Simulation summary

Within DFT (PBEsol), SrPtGe3 (space group I4mm) (at 5 GPa) (remark: without LO-TO splitting) is found to have a top zone-centre optical mode of 252 cm^-1.
Ba1 In3 Mg1 (space group I-4m2) was studied in SevenNet-0 (machine-learned potential), where its volume equals 30.6 Å³ per atom.
Within r2SCAN meta-GGA, Mg3 N3 Ta1 (space group Cmcm) (biaxial ε∥ = -1%, (100) plane) is found to have a volume of 13.0 Å³ per atom.
Within rVV10, InGaSe2 (space group R3m) (remark: doubtful: the gap is so narrow that the bands may be crossed or inverted) is found to have a theoretical Eg (direct) of 0.056 eV.
Within HSE06 hybrid DFT, BaSr2Zn3O6 (space group C2) (at 3 GPa) is found to have a theoretical VBM–CBM gap of 3.98 eV.
CdI2-type nickel dioxide was studied in DFT-LDA (remark: doubtful: it relaxed to a cell whose proportions differ from the given one's by over 8%), where its volume equals 9.2 Å³ per atom.
Al2 As3 In2 Sb1 (space group Amm2) was studied in PET-OMAD-S (machine-learned potential), where its lowest optical phonon frequency at Γ (imaginary shown as negative) equals 35.86 cm^-1, its mean phonon thermal conductivity κph at a temperature of 300 K equals 11.26 W/mK and its κl,avg (300 K, no isotope scattering) equals 11.30 W/mK.
Ca1 Mg3 N6 Ta2 (space group P1) was studied in HISS+SOC, where its theoretical Eg (direct) equals 4.800 eV.
Within vdW-DF3-opt1, Re2 S1 Se6 Te1 W2 (space group Pm) is found to have a volume of 20.5 Å³ per atom.
As2 Ga5 P3 (space group Cm) was studied in r2SCAN meta-GGA, where its lowest optical phonon frequency at Γ (imaginary shown as negative) equals 77.21 cm^-1.
Within revTPSS, Mo1 N2 Ti3 (space group Imm2) (remark: doubtful: the average over energy may be far from the value at the Fermi level itself, and can even change the other way) is found to have a D(E) averaged from about 0.2 eV below to about 0.2 eV above EF of 0.704 states/eV per atom.
Mo1 O4 Pt1 (space group I41md) was studied in r2SCAN meta-GGA, where its lowest optical phonon frequency at Γ (imaginary shown as negative) equals 115.5 cm^-1.
VCo2Al (space group Fm-3m) was studied in r2SCAN+rVV10, where its magnetic moment per atom equals 0.50 μB per atom. Experiment gives it a saturation moment per atom of 0.4875 μB.
Ga3 Ge1 Se2 (space group Immm) was studied in DFT (PBEsol), where its formation enthalpy equals -0.24 eV atom⁻¹.
Within BEEF-vdW, Ge3 S1 Te2 (space group Cm) is found to have an electron band mass of 0.24 m₀.
Fe1 K1 O3 (space group R3) was studied in HSE06 hybrid DFT, where its formation enthalpy equals -1.16 eV atom⁻¹.
Rh1 Sn2 (space group I4/mcm) was studied in HSE06 hybrid DFT, where its volume equals 19.4 Å³ per atom. In the lab, it shows a volume of 19.25 Å³/atom (diffraction).
Al2C (space group P63/mmc) was studied in r2SCAN meta-GGA (remark: doubtful: the gap is so narrow that the bands may be crossed or inverted), where its theoretical VBM–CBM gap equals 0.07 eV.
Within DFT (PBEsol), Al1 B1 N1 P1 (space group P3m1) (-3% strain applied along the [1-100] axis) (remark: without LO-TO splitting) is found to have a top zone-centre optical mode of 864 cm^-1.
Mg2WO5 (space group Cmcm) was studied in rMS-RPBEl, where its volume equals 12.4 Å³ per atom.
Within DFT-LDA, Cd2 N4 P1 Tl1 (space group Pmn21) (remark: doubtful: it includes the strain energy of another functional's geometry) is found to have a formation enthalpy of -0.12 eV atom⁻¹.
Co2 Ru1 Si2 (space group I4/mmm) (biaxial ε∥ = +2%, (001) plane) was studied in optB88-vdW, where its D(E) averaged from about 0.2 eV below to about 0.2 eV above EF equals 1.209 states/eV per atom, its spin polarization near the Fermi level equals -23.25 % and its maximum site-projected spin moment equals 0.431 μB.
Al1 C2 Hf4 Se1 (space group P-6m2) was studied in DFT (PBEsol), where its elastic stiffness constant C33 equals 287.5 GPa, its elastic stiffness constant C44 equals 127.0 GPa, its Poisson's ratio (Hill) equals 0.196, its longitudinal wave speed cL in a polycrystal equals 5.331 km/s, its vt (polycrystal) equals 3.280 km/s and its θD from the mean sound velocity equals 428.7 K.
LiZrRhSn (space group F-43m) was studied in DFT-LDA, where its bulk elastic modulus equals 147 GPa.